Simulation summary

- Cr1 S4 V1 [#187]: PBE+D3(BJ) net magnetic moment μ 0.10 Bohr magnetons per atom
- Ni1 Pt1 [#3], +0.8% strain applied along the [001] axis: GGA-PBE net magnetic moment μ 0.51 Bohr magnetons per atom; vs experimental value: unstrained Ni0.5Pt0.5 (alloy, Fm-3m): saturation moment per atom = 0.22 μB (average moment per atom)